First-principles data

ZrW3Si8 (Cm) by PBEsol -> density 8.352 g cm⁻³, mean nearest-neighbour distance 2.513 Å, unit cell dimension a 6.680 Å, cell length b 7.555 Å, c-axis length 7.029 Å, lattice parameter β (conventional cell) 103.5 deg
Ga4PAsSb2 (Pm), +2.4% strain applied along the [100] axis by SevenNet-l3i5 (machine-learned potential) -> elastic strain energy 2.378 meV/atom, uniaxial stress σ (positive in tension) 1.271 GPa
InAlAsSb (Pmm2), (001)-plane biaxial strain: -1% by PBE (remark: without LO-TO splitting) -> highest-frequency Γ mode without LO–TO splitting 322 cm-1
ordered Sn0.1Si0.4Ge0.5 (I-4m2), (001)-plane biaxial strain: +1.5% by PBE -> unit cell dimension a 4.100 Å, c-axis length 28.29 Å, density 4.150 g cm⁻³, mean nearest-neighbour distance 2.474 Å, shortest bond length from Sn to its first coordination sphere 2.626 Å, longest Sn bond length in the first coordination shell 2.626 Å
Hf3Ta5N8 (Pmm2) by PBEsol -> density 14.97 g cm⁻³, mean nearest-neighbour distance 2.193 Å, unit cell dimension a 3.005 Å, cell length b 10.99 Å, c-axis length 5.214 Å, average of the 6 shortest interatomic distances from the Ta site 2.198 Å
HfTaSe4, 2D slab, +1% in-plane uniaxial strain perpendicular to the shortest lattice vector by PBE -> in-plane transverse strain -0.177 %
zincblende zinc(II) sulfide by HSE06+SOC -> theoretical bandgap 3.2 eV; vs expt.: band gap 3.68 eV (zinc blende, direct, bulk)
RuAu4 (R-3m) by r2SCAN -> density of states within about 0.2 eV of the Fermi energy 0.491 states/eV per atom, spin polarization ratio near the Fermi energy -22.95 %, largest local magnetic moment (spin contribution) 1.465 Bohr magnetons
Ge2CO6 (C2), +3% shear, axes [010] and [100] by HSE06@PBE -> theoretical bandgap 5.7 eV
ordered MoS0.75Te1.25 (Cm), -3.6% [010] uniaxial strain, lateral dimensions fixed by r²SCAN+rVV10 -> harmonic mean of the directional hole effective masses 1.230 m_e, elastic strain energy 15.95 meV/atom, uniaxial stress σ (positive in tension) -6.529 GPa
W3Ge2Si4 (Cm), (100)-plane biaxial strain: +2.25% by PBE (remark: doubtful) -> density of states within about 0.2 eV of the Fermi energy 0.154 states/eV per atom
fcc calcium metal (Fm-3m), -3% strain applied along the [001] axis by r2SCAN -> volume per atom 43 A^3/atom; vs expt.: unstrained Ca (Fm-3m): volume 43.63 Å³/atom (299 K, diffraction)